Compound & Symmetry & System & Theory & Result & lab value \\
\hline
Ta3GeN & Cmcm & - & HSE06 & calculated bandgap energy 0.00 eV & - \\
Li2MgF4 & Cmmm & - & PBEsol+D3(BJ) & calculated lowest direct band-gap energy E$_{dir}$ 7.736 eV & - \\
TiW2NbCo8 & P3m1 & - & MACE-MPA-0 (machine-learned potential) & atomic volume 12.4 Å3/atom & - \\
In$_2$Rh & Fm$\bar{3}$m & - & PET-MAD-S 1.6 (machine-learned potential) & atomic volume 21.1 Å3/atom & - \\
Cu$_8$W & I4/mmm & - & BEEF-vdW & enthalpy of formation 0.21 eV/atom & - \\
Ag5Cu3 & I4mm & -3% uniaxial strain along [100] & PBEsol & DOS within ~0.2 eV of E$_F$ 0.255 states/eV per atom; strain energy 3.171 meV/atom; σ (uniaxial, tension positive) -2.162 GPa & - \\
Nb$_5$Ba$_2$O$_9$ & P4/mmm & +3% biaxial strain in the (001) plane & WC & DOS within ~0.4 eV of E$_F$ 0.225 states/eV per atom & - \\
LiNbO3-type MnTiO$_3$ & - & at 2.5 GPa & PBEsol & atomic volume 10.3 Å3/atom & MnTiO3 (R-3) at ambient pressure: volume = 10.89 Å³/atom (diffraction) \\